Calculated properties

- trigonal ordered In0.5Ga0.5Sb [No. 156]: MS2 volume 31 Å³ per atom
- epsilon-Fe: EAM (force field) (remark: not the ground state) volume 12 Å³ per atom [lab value: Fe (Im-3m): volume = 11.64 Å³/atom (10 K, diffraction)]
- trigonal ordered AlSe0.75S0.25 [No. 156], +0.8% biaxial strain in the (0001) plane: r2SCAN+D3(BJ) volume 24 Å³ per atom
- AlCu [P4/mmm]: DFT-PBEsol volume 14 Å³ per atom [lab value: AlCu (C2/m): volume = 14.03 Å³/atom (diffraction)]
- tetragonal NiAgCo2 [No. 99]: EAM (force field) volume 13 Å³ per atom
- tetragonal SiO2 [No. 139], at 9 GPa: DFT-PBEsol volume 17 Å³ per atom [lab value: SiO2 (P3221) at ambient pressure: volume = 12.56 Å³/atom (diffraction)]
- orthorhombic ordered NbW0.5Mo0.5 [No. 25], at 8 GPa: PET-MAD-S 1.6 (machine-learned potential) volume 16 Å³ per atom
- cubic perovskite CaCoO3, at 8 GPa: DFT-PBEsol volume 10 Å³ per atom
- cubic Ba2BiTaO6 [Fm-3m], +0.5% biaxial strain in the (110) plane: DFT-PBEsol volume 16 Å³ per atom
- rhombohedral Na2TaNbO6 [No. 148]: SevenNet-l3i5 (machine-learned potential) volume 12 Å³ per atom
- tetragonal BaCaSn2O6 [No. 123]: MACE-MPA-0 (machine-learned potential) volume 14 Å³ per atom
- 3R-CuRhO2, -1.6% uniaxial strain along [1-100]: DFT-PBEsol volume 12 Å³ per atom [lab value: unstrained CuRhO2 (R-3m): volume = 11.71 Å³/atom (diffraction)]